Calculations on NdPd₂As₂ (space group I4/mmm, tetragonal) with PBE yield a cell volume per atom of 20 Å³ per atom. With BLYP+D3, we obtain for wurtzite GaP (space group P63mc) a cell volume per atom of 21 Å³ per atom. In the lab, GaP (F-43m) shows a volume of 20.24 Å³/atom (diffraction). Calculations on cubic Laves phase LuAl2 (space group Fd-3m) (+0.75% biaxial strain in the (001) plane) with PBE yield a cell volume per atom of 20 Å³ per atom. With vdW-DF-cx, we obtain for CoNb$_2$NiSi$_2$ (space group R$\bar{3}$m, No. 166) a cell volume per atom of 15 Å³ per atom. With PBEsol, we obtain for CSiTaW (space group C2/m, No. 12) (-1.2% biaxial strain in the (001) plane) a cell volume per atom of 13 Å³ per atom. Calculations on ordered Sn$_{0.5}$Ge$_{0.5}$S (space group Cm, No. 8) (+0.75% biaxial strain in the (001) plane) with MACE-MPA-0 (machine-learned potential) yield a cell volume per atom of 23 Å³ per atom. With LAK, we obtain for cubic NZr a cell volume per atom of 12 Å³ per atom. In experiments on it, the volume is 11.99 Å³/atom (diffraction). Calculations on LaO$_4$Ta (space group Cmc2$_1$, No. 36) (-1.5% biaxial strain in the (001) plane) with PET-MAD-S 1.6 (machine-learned potential) yield a cell volume per atom of 13 Å³ per atom. Measurements on unstrained LaO4Ta (Cmc21) find a volume of 13.70 Å³/atom (diffraction). With TPSS, we obtain for CsCl-type RbBr (space group Pm-3m) a cell volume per atom of 37 Å³ per atom. When RbBr (Fm-3m) is measured, the volume is 40.65 Å³/atom (diffraction). With PBE, we obtain for Al$_2$In$_6$N$_7$Sb (space group Cm, No. 8) a cell volume per atom of 16 Å³ per atom. With r2SCAN, we obtain for pentlandite Co$_9$S$_8$ (+1% biaxial strain in the (001) plane) a cell volume per atom of 14 Å³ per atom. When unstrained Co9S8 (Fm-3m) is measured, the volume is 14.39 Å³/atom (diffraction). With PET-OMat-S+D3(BJ) (machine-learned potential), we obtain for CFKO$_3$Sr (space group P$\bar{6}$m2, No. 187) (+2% biaxial strain in the (0001) plane) a cell volume per atom of 17 Å³ per atom. Experimentally, unstrained CFKO3Sr (P-6m2) has a volume of 16.07 Å³/atom (293 K, diffraction). Calculations on Al$_2$NbO$_{12}$Sr$_4$Ta (space group I4/mmm, No. 139) with PBE yield a cell volume per atom of 12 Å³ per atom. Calculations on SSeZr (space group P6$_3$mc, No. 186) with PBE+D3(BJ) yield a cell volume per atom of 23 Å³ per atom. With r2SCAN, we obtain for ordered Zr$_{0.5}$Ti$_{0.5}$N (space group P4/mmm, No. 123) a cell volume per atom of 11 Å³ per atom. Calculations on edgarbaileyite (Hg$_6$O$_7$Si$_2$) (-1.6% uniaxial strain along [100]) with PBE+D3(BJ) yield a cell volume per atom of 17 Å³ per atom. Measurements on unstrained Hg6O7Si2 (C2/m) find a volume of 16.74 Å³/atom (diffraction). Calculations on CrCuO$_{10}$V$_3$ (space group C2/m, No. 12) with PBE+U yield a cell volume per atom of 12 Å³ per atom. With r2SCAN, we obtain for Al$_2$O$_6$SrZr (space group P4/mmm, No. 123) a cell volume per atom of 10 Å³ per atom. Calculations on alpha-GaN (+2% biaxial strain in the (0001) plane) with PET-OMAD-S (machine-learned potential) yield a cell volume per atom of 12 Å³ per atom. When unstrained GaN (P63mc) is measured, the volume is 11.52 Å³/atom (diffraction). With GFN1-xTB (tight binding), we obtain for WMoS3Se (space group P3m1) (+1.5% biaxial strain in the (0001) plane) a cell volume per atom of 18 Å³ per atom. Calculations on AlCuS$_2$ (space group P6$_3$/mmc, No. 194) with PBE yield a cell volume per atom of 19 Å³ per atom. As measured, AlCuS2 (I-42d) has a volume of 18.38 Å³/atom (diffraction). Calculations on anatase O$_2$Ti (-1% biaxial strain in the (001) plane) with GFN1-xTB (tight binding) yield a cell volume per atom of 10 Å³ per atom. Measurements on unstrained O2Ti (I41/amd) find a volume of 11.37 Å³/atom (298 K, diffraction). Calculations on calcite BLuO$_3$ with SevenNet-l3i5 (machine-learned potential) yield a cell volume per atom of 11 Å³ per atom. As measured, BLuO3 (R-3c) has a volume of 11.31 Å³/atom (diffraction). Calculations on FeLiNb$_2$O$_6$ (space group Pmm2, No. 25) (at 8 GPa) with PET-OMat-S (machine-learned potential) yield a cell volume per atom of 11 Å³ per atom. Calculations on ordered CdS$_{0.75}$Se$_{0.25}$ (space group Pmm2, No. 25) (+1.6% biaxial strain in the (001) plane) with MACE-MPA-0 (machine-learned potential) yield a cell volume per atom of 27 Å³ per atom. Calculations on Cd$_2$OSe (space group R$\bar{3}$m, No. 166) with SevenNet-0 (machine-learned potential) yield a cell volume per atom of 18 Å³ per atom. Calculations on ordered AlP$_{0.75}$As$_{0.25}$ (space group P$\bar{4}$m2, No. 115) with SevenNet-l3i5 (machine-learned potential) yield a cell volume per atom of 21 Å³ per atom. Calculations on pre-perovskite O$_3$PbTi (-1% uniaxial strain along [110]) with MACE-MPA-0 (machine-learned potential) yield a cell volume per atom of 15 Å³ per atom. As measured, unstrained O3PbTi (I4/m) has a volume of 14.65 Å³/atom (293 K, diffraction). Calculations on ordered W$_{0.4}$Mo$_{0.6}$N (space group P$\bar{6}$m2, No. 187) (-1.6% biaxial strain in the (0001) plane) with PBEsol yield a cell volume per atom of 10 Å³ per atom. With PET-OMat-S (machine-learned potential), we obtain for Pd4Au3Ag2Sn3 (space group P-3m1) (-2.4% biaxial strain in the (11-20) plane) a cell volume per atom of 18 Å³ per atom. Calculations on YAlSi2O7 (space group C2) with PBEsol yield a cell volume per atom of 11 Å³ per atom. With GFN1-xTB (tight binding), we obtain for In7N2P3As2 (space group Cm) a cell volume per atom of 23 Å³ per atom.